First-principles data

When Mg2Hg2SeTe3 (P3m1) (on the lattice of Cd2Hg2SeTe3) is calculated with GGA-PBEsol, the wavenumber of the lowest-lying optical phonon at the Brillouin zone centre (negative if imaginary) is 21.08 cm-1.

We ran GGA-PBEsol on tetragonal AlHf4N4 (No. 87) (at the lattice parameters of ScHf4N4) and found that its wavenumber of the lowest-lying optical phonon at the Brillouin zone centre (negative if imaginary) is 96.09 cm-1.

We ran GGA-PBEsol on K2Li3I5 (C2/m) and found that its wavenumber of the lowest-lying optical phonon at the Brillouin zone centre (negative if imaginary) is 34.94 cm-1, its average ε_∞ is 3.446 and its orientationally averaged refractive index in the long-wavelength limit is 1.856.

When TaWSi2 (Amm2) is calculated with PET-OMat-S (machine-learned potential), the wavenumber of the lowest-lying optical phonon at the Brillouin zone centre (negative if imaginary) is 118.0 cm-1.

We ran r²SCAN on orthorhombic ordered Ba0.5Ca0.5Mo2O4 (No. 38) (+3.6% strain along [001], no Poisson relaxation) and found that its wavenumber of the lowest-lying optical phonon at the Brillouin zone centre (negative if imaginary) is 82.85 cm-1.

When tetragonal MoRh (No. 123) is calculated with r²SCAN, the wavenumber of the lowest-lying optical phonon at the Brillouin zone centre (negative if imaginary) is 148.0 cm-1.

We ran HSE on tetragonal FeNiAl2 (No. 123) (at the lattice parameters of FePdAl2) and found that its wavenumber of the lowest-lying optical phonon at the Brillouin zone centre (negative if imaginary) is 163.7 cm-1.

We ran HSE on tetragonal strontium metatantalate (SrTa2O6) (No. 123) and found that its wavenumber of the lowest-lying optical phonon at the Brillouin zone centre (negative if imaginary) is 65.74 cm-1.

We ran PET-OMat-S (machine-learned potential) on Pb3MoO6 (R-3) (on the lattice of Ca3MoO6) and found that its wavenumber of the lowest-lying optical phonon at the Brillouin zone centre (negative if imaginary) is 57.05 cm-1.

We ran GGA-PBEsol on Cu3Ti-type Cu3Sn (biaxially strained by -3.6% in the (010) plane) and found that its wavenumber of the lowest-lying optical phonon at the Brillouin zone centre (negative if imaginary) is 97.61 cm-1.

When tetragonal HfNbIn (No. 107) is calculated with HSE, the wavenumber of the lowest-lying optical phonon at the Brillouin zone centre (negative if imaginary) is 138.0 cm-1.

When AgHI2 (I4/mcm) is calculated with r²SCAN, the wavenumber of the lowest-lying optical phonon at the Brillouin zone centre (negative if imaginary) is -51.20 cm-1, the average ε_∞ is 5.952 and the orientationally averaged refractive index in the long-wavelength limit is 2.440.

We ran r²SCAN on Bi4O7 (P-1) (-1% biaxial strain in the (001) plane) and found that its wavenumber of the lowest-lying optical phonon at the Brillouin zone centre (negative if imaginary) is 53.69 cm-1, its average ε_∞ is 6.135 and its orientationally averaged refractive index in the long-wavelength limit is 2.477.

When tetragonal AgInBr4 (No. 82) (under an applied pressure of 3 GPa) is calculated with PBEsol+D3(BJ) (remark: doubtful: it relaxed to a cell whose proportions differ from the given one's by over 8%), the wavenumber of the lowest-lying optical phonon at the Brillouin zone centre (negative if imaginary) is 36.38 cm-1.

When cubic Cd7Sn (No. 225) (at the lattice parameters of Ag7Sn) is calculated with HSE, the wavenumber of the lowest-lying optical phonon at the Brillouin zone centre (negative if imaginary) is 69.51 cm-1.

We ran WC on Sb3Se2 (R-3m) (on the lattice of Sb3Te2) (remark: doubtful: it relaxed to a cell whose proportions differ from the given one's by over 8%) and found that its wavenumber of the lowest-lying optical phonon at the Brillouin zone centre (negative if imaginary) is 22.84 cm-1.

We ran PET-MAD-S 1.6 (machine-learned potential) on rhombohedral Pt6SnPb5 (No. 155) (biaxially strained by -1.5% in the (0001) plane) and found that its wavenumber of the lowest-lying optical phonon at the Brillouin zone centre (negative if imaginary) is 56.27 cm-1.

We ran DFT-LDA on tetragonal ordered Si0.125Ge0.875 (No. 115) (under an applied pressure of 4 GPa) and found that its wavenumber of the lowest-lying optical phonon at the Brillouin zone centre (negative if imaginary) is 62.44 cm-1.

We ran optB88-vdW on ZrNbN2 (P4/mmm) (+1.12% shear strain between [110] and [001]) and found that its wavenumber of the lowest-lying optical phonon at the Brillouin zone centre (negative if imaginary) is 151.1 cm-1.

When CsPbIrH6 (P3m1) is calculated with DFT-LDA, the wavenumber of the lowest-lying optical phonon at the Brillouin zone centre (negative if imaginary) is 43.55 cm-1, the average ε_∞ is 5.693, the orientationally averaged refractive index in the long-wavelength limit is 2.386 and the refractive index difference n_e − n_o is -0.494.

We ran MACE-MPA-0 (machine-learned potential) on orthorhombic Ni5Sn (No. 65) and found that its wavenumber of the lowest-lying optical phonon at the Brillouin zone centre (negative if imaginary) is 121.8 cm-1.

When tetragonal Sr2Mn2OSe2F2 (No. 139) is calculated with HISS, the wavenumber of the lowest-lying optical phonon at the Brillouin zone centre (negative if imaginary) is 59.58 cm-1.

When rhombohedral In4PBiSb2 (No. 160) is calculated with r²SCAN, the wavenumber of the lowest-lying optical phonon at the Brillouin zone centre (negative if imaginary) is 24.66 cm-1.

We ran GGA-PBEsol on chalcostibite copper antimony disulphide (biaxially strained by -0.5% in the (001) plane) and found that its wavenumber of the lowest-lying optical phonon at the Brillouin zone centre (negative if imaginary) is 30.56 cm-1, its mean κ_lat (T = 300 K) is 3.277 W m⁻¹ K⁻¹ and its κ_l,avg (300 K, no isotope scattering) is 3.289 W m⁻¹ K⁻¹. As measured, unstrained CuSbS2 (Pnma) has a thermal conductivity of 1.5 W/(m K) (300 K).